layered hexagonal AlN in P63/mmc, (10-10) surface, 17.2 Å film by PET-OMat-S+D3(BJ) (machine-learned potential) => surface energy per unit area 2.33 J m-2
PtCuAl3 in P-3m1, Zn substituting for Al (next to 6 Al, 1 Cu and 4 Pt), 1 in 18 by PBE => near-Fermi-level density of states (DOS, window half-width ≈ 0.4 eV) 0.181 states/eV per atom
orthorhombic ZrPtSi in Pnma, neutral Si vacancy (VSi), supercell size: 24 atoms by B3LYP => calculated maximum gap around the Fermi energy 0.581 eV, calculated occupied-unoccupied gap 0.581 eV
MgO in Fm-3m by r2SCAN => cell volume per atom 9.2 Å³ per atom; vs experiment: volume = 9.44 Å³/atom (diffraction)
trigonal LiYHfZr in P3m1, neutral interstitial Li (Liᵢ), supercell size: 36 atoms by r2SCAN (remark: doubtful: the cells may differ in a second way, such as a distortion that only some of them made, so their differences needn't come from the stated change) => near-Fermi-level density of states (DOS, window half-width ≈ 0.4 eV) 0.946 states/eV per atom
tetragonal LaBiOSe₂ in P4/nmm, (101)-oriented surface, 7.9 Å thick by revPBE => EA 3.97 eV
TaSiAs in P4/nmm, (100) surface, 7.0 Å film by PBEsol => surface energy per unit area 2.15 J m-2
hexagonal SiC in P6̄m2, (112̄0)-oriented surface, 10.8 Å thick by HSE03 => calculated direct band gap 1.702 eV; vs experiment: bulk SiC (cubic, F-43m): smallest direct gap = 6.0 eV (300 K)
orthorhombic TiPdSi₂ in Pmn2₁, (010)-oriented surface, 11.8 Å thick by PBEsol => electron work function 4.68 eV
TiSnO4 in Cmmm, (010) surface, 6.7 Å film by PBEsol => surface energy per unit area 0.67 J m-2
MgZn2O3 in P63mc, Mn substituting for Zn (site 2 of 2), 1 in 12 by WC (remark: doubtful) => calculated maximum gap around the Fermi energy 0.568 eV; vs experiment: MgZn2O3 (alloy, P63mc): band gap = 3.99 eV (film, optical transmission)
orthorhombic Ta₃Ge₄Si₂ in C222 by PET-OMat-S (machine-learned potential) => cell volume per atom 15.9 Å³ per atom
tetragonal ordered In₀.₇₅Al₀.₂₅P in I4̄2m by SevenNet-l3i5 (machine-learned potential) => cell volume per atom 25.1 Å³ per atom
rutile (TiO₂), (100)-oriented surface, 7.0 Å thick by PBE => surface energy per unit area 0.71 J m-2; vs experiment: TiO2 (rutile, P42/mnm): mean surface energy = 2.2 J/m² (anhydrous surface)
delta′-NbN in P6₃/mmc, (112̄0)-oriented surface, 4.5 Å thick by vdW-DF-cx => electron work function 3.74 eV; vs experiment: NbN (phase not stated): work function = 3.92 eV
LaTaO4 in Cmc21 by PBE => calculated electronic band gap 3.40 eV
monoclinic ordered Ta₀.₅Nb₀.₅Al₃ in C2/m, neutral antisite Ta on the Al sublattice (TaAl) (next to 8 Al, 2 Nb and 2 Ta), supercell size: 24 atoms by PBEsol => mean radial shift ⟨Δr⟩ of the defect's first neighbours (negative if inward) 0.015 Å, largest displacement of a host atom 0.067 Å
orthorhombic ordered W₀.₅Mo₀.₅SeTe in Pmn2₁ by PET-MAD-S 1.6+D3(BJ) (machine-learned potential) => heat of formation -0.38 eV/atom
cubic SrSi₂, neutral interstitial B atom (Bᵢ), in the strontium-rich limit, using a cell of 24 atoms by LDA (remark: doubtful: it includes the strain energy of another functional's geometry) => defect formation energy 1.87 eV
trigonal Ru₂RhAl₃ in P3̄m1 by rVV10 => RuAl–RhAl mixing energy (Pm3̄m endmembers as reference) -28.12 meV/atom
rhombohedral Ru₂NiCu in R3̄m by PBE (remark: doubtful: it includes the strain energy of another functional's geometry) => heat of formation 0.23 eV/atom
triclinic TaNb₂WO₈ in P1̄ by PBEsol => D_calc 8.165 g/cc, average distance from each atom to its closest neighbor 2.001 Å, length of lattice vector a 4.940 Å, b-axis lattice constant 5.647 Å, length of lattice vector c 5.692 Å, avg. distance from Nb to its 6 NNs 2.052 Å
trigonal NbSeTe in P3m1, Sb incorporated on the Se sublattice (SbSe) (site 2 of 4), 25% Sb doping by optB88-vdW => near-Fermi-level density of states (DOS, window half-width ≈ 0.4 eV) 0.781 states/eV per atom
trigonal LaY in P3m1, (112̄0)-oriented surface, 7.4 Å thick by vdW-DF2 => electron work function 2.17 eV